DFT results

* Sc2Ge2Te5 in P-3m1, (0001) biaxial strain, ε = +2.4%: rev-vdW-DF2 volume 29 Å³ per atom
* In3ScN4 in P3m1: MACE-MPA-0 (machine-learned potential) energy of formation -0.4 eV per atom
* MoSe2, sheet: DFT-PBEsol electron affinity 3.8 eV
* zincblende zinc sulfide, -3.6% equibiaxial strain in (001), other strain components zero: Stillinger-Weber (force field) lowest optical phonon at the zone centre (negative if imaginary) 503.3 cm⁻¹
* WMo in Cmmm, +2% equibiaxial strain in (010), other strain components zero: EAM (force field) (remark: without LO-TO splitting) top optical phonon 245 cm⁻¹
* Ni2H in R-3m, -1% uniaxial strain along [0001]: DFT-PBE density of states within about 0.2 eV of the Fermi level 1.162 states/eV per atom, mean Fermi velocity 2.148 10⁵ m/s, spin polarisation near the Fermi level -52.93 %, largest spin moment on one atom 0.212 μB, energy relative to the unstrained cell 0.602 meV/atom, uniaxial stress, positive in tension -2.433 GPa
* TiIrO4 in Pmmm: MACE-MPA-0 (machine-learned potential) volume 11 Å³ per atom
* Ge5Si in Imm2, under uniaxial strain of -3% in the [100] direction: DFT-PBEsol energy relative to the unstrained cell 8.775 meV/atom, uniaxial stress, positive in tension -4.184 GPa
* h-boron nitride, under +2.25% shear between [1-100] and [11-20]: rev-vdW-DF2 computed smallest direct gap 3.515 eV [experiment: BN (hexagonal (layered), P63/mmc): smallest direct gap 6.42 eV (film, 300 K, photocurrent excitation spectroscopy)]
* cubic lanthanum aluminate in Pm-3m, (111) biaxial strain, ε = +1%: DFT-r2SCAN volume 11 Å³ per atom [experiment: unstrained LaAlO3 (Pm-3m): volume 11.11 Å³/atom (diffraction)]
* SrY2CoO5 in Immm, -2.4% biaxial strain in the (001) plane: PET-OMat-S (machine-learned potential) energy relative to the unstrained cell 11.77 meV/atom, mean in-plane stress, positive in tension -5.976 GPa
* K6TaNbS16 in C2: DFT-PBE mean electron mass 1.13 electron masses